Calculated properties

C6H10Cl4N4Pt [P-1, triclinic], at a pressure of 3 GPa by rVV10 → V/N 10.9 Å^3/atom; vs measured: C6H10Cl4N4Pt (P-1) at ambient pressure: volume 12.15 Å³/atom (293 K, diffraction)
InZrN2 (indium zirconium nitride) [P4/mmm, tetragonal], lattice parameters set to YZrN2 values by DFT-r2SCAN → density of states N(E) averaged over approximately EF ± 0.2 eV 0.290 states/eV per atom, Fermi velocity averaged over the Fermi surface 7.811 10⁵ m/s, G_Hill 72.58 GPa, VRH Young's modulus 190.0 GPa, elastic modulus C11 290.2 GPa, elastic modulus C12 77.95 GPa